Computed values

According to PBEsol, Ca₄As₂ClBr [No. 10] (remark: doubtful) has an effective mass of electrons of 0.43 m_0.
At the r2SCAN level, GeHf3O8 [P2/m] shows an atomic volume of 12 Å³ per atom.
At the PBEsol level, CuInSnTe3Se [P1] shows a computed band gap E_g of 0.2 eV.
According to SOGGA, TaTiNb4Si4 [P4/m] has a computed band gap E_g of 0.0 eV.
At the PET-OMAD-S (machine-learned potential) level, GaIn₂Y₂N₅ [No. 166] shows a minimum optical phonon frequency ω_min at the Γ point (imaginary modes negative) of 56.47 1/cm.
According to HSE06, Ti2AlN [P63/mmc] (+1% uniaxial strain along [1-100]) has a computed band gap E_g of 0.0 eV. As measured, unstrained Ti2AlN (MAX phase, P63/mmc) has a band gap of 0 eV (a metal, no gap).
According to PBEsol, silicon diselenide [No. 43] (remark: without LO-TO splitting) has a maximum zone-center phonon frequency (no LO-TO splitting) of 488 1/cm. As measured, SiSe2 (bulk chain structure of edge-sharing tetrahedra, Ibam) has a highest zone-centre phonon of 515 cm⁻¹ (Raman).
At the PBEsol level, InVO2 [R-3m] (+3% shear strain between [0001] and [1-100]) shows a computed band gap E_g of 0.0 eV.
According to SG4, stannite ZnAg₂GeS₄ (remark: without LO-TO splitting) has a maximum zone-center phonon frequency (no LO-TO splitting) of 372 1/cm.
According to LDA, Y₃Ba [No. 123] has an average DOS within approximately ±0.2 eV of the Fermi level of 1.842 states/eV per atom and an average v_F of 2.297 10⁵ m/s.
At the HSE06+D3 level, 3R-molybdenum disulphide [No. 160] (under uniaxial strain of -2% in the [11̄00] direction) (remark: doubtful: two programs disagree under rVV10) shows a c of 18.71 Å. In the lab, unstrained MoS2 (molybdenite-3R, R3m) shows a = 3.16, c = 18.45 Å.
According to r2SCAN+D4, Ba4P2IBr [P2/m] has a minimum optical phonon frequency ω_min at the Γ point (imaginary modes negative) of 49.03 1/cm, a relative permittivity ε_r (electronic contribution, averaged over directions) of 5.154 and a static refractive index n(0) averaged over directions of 2.270.
At the mTASK level, Sn2PtS3Se3 [Cm] (+2% biaxial strain in the (001) plane) shows a computed band gap E_g of 1.5 eV.
According to r2SCAN, Ga₅InBN₇ [No. 160] has a minimum optical phonon frequency ω_min at the Γ point (imaginary modes negative) of 27.47 1/cm.
According to MACE-MPA-0 (machine-learned potential), MgCdHf2O6 [Amm2] has an atomic volume of 12 Å³ per atom.
According to r2SCAN, lanthanum yttrium oxide [No. 11] (remark: without LO-TO splitting) has a maximum zone-center phonon frequency (no LO-TO splitting) of 600 1/cm.